## 1T-SiTe₂
r²SCAN+D4 results
layer exfoliation energy: 15.8 meV/Å^2
exfoliation energy per unit area without the van der Waals term: 4.47 meV/Å^2

## SnIn₂MgAs₄ (space group I4̄2m), germanium at the arsenic position
the study of a defect (r²SCAN+rVV10, against HSE06's band edges) results
defect formation energy E_f (E_F at midgap, most favorable chemical potentials): 1.33 eV

## InAlO3 (space group P63/mmc), interstitial Cu
the study of a defect in HSE06 (in r²SCAN's lattice) results
HSE06-calculated depth ΔE of the deepest defect level from the closer of E_c and E_v: 1.33 eV

## double perovskite NbScBa₂O₆
G0W0 from r²SCAN, before the exciton results
theoretical G0W0 band gap without excitonic effects: 4.64 eV

## ilmenite NaBiO3 (space group R-3)
HSE06 results
mean atomic volume: 14.4 Å3/atom
measured: volume 14.30 Å³/atom (diffraction)

## wurtz-stannite MgCu₂SiSe₄
HSE06 results
theoretical E_g^dir: 2.15 eV
theoretical E_gap with SO coupling: 2.11 eV

## V₄CrFe₃O₁₆ (space group C2)
r²SCAN+U results
surface oxygen vacancy formation energy: 2.09 eV

## ordered Hf₀.₇₅Zr₀.₂₅N (space group P6₃/mmc), iron in an interstitial position
r²SCAN results
binding energy for single-Fe insertion: -6.53 eV
lattice volume expansion due to a single iron interstitial: 17.6 Å3
Δμ_tot of the cell upon incorporation of a single Fe atom: 0.00 μB

## CaKI₃ (space group Cmcm)
HSE06 results
theoretical VBM–CBM gap: 4.71 eV

## Cu₉Se₈ (space group R3m)
r²SCAN+rVV10 results
ρ_calc: 6.11 g/cm^3
decomposition energy (negative if stable): 24 meV atom⁻¹
cohesive energy (E_coh): 3.62 eV per atom
Fermi-level density of states: 0.73 per eV per atom

## Ni₉Co₃Ti₄ (space group P6̄m2)
r²SCAN results
ΔE_f: -0.38 eV per atom

## (101) ZnErAsO surface (space group P4/nmm)
r²SCAN+rVV10 results
E_surf: 1.19 J/m2

## Nb₄Ba₅O₁₅ (space group P3̄m1)
the study of doping limits (r²SCAN, against HSE06's band edges) results
CBM energy minus n-type Fermi-level pinning energy: -0.07 eV
p-type Fermi-level pinning energy above the valence-band maximum: 1.41 eV

## (001) GaCoGe surface (space group P2₁/m), spin polarisation off
r²SCAN results
E_surf: 1.02 J/m2

## Ga₃Ti₁₀As₃ (space group P6̄2m)
r²SCAN results
magnetization M: 0.00 μB per atom

## In₃₁MnP₃₂ (space group P4̄3m)
r²SCAN results
remark: the magnetic order is undecided
maximum on-site magnetic moment: 3.90 μB
magnetic polarization J: 0.03 T
absolute spin polarisation at the Fermi level: 97 %
energy advantage of parallel spin alignment over the best alternative arrangement: 0.0 meV per magnetic atom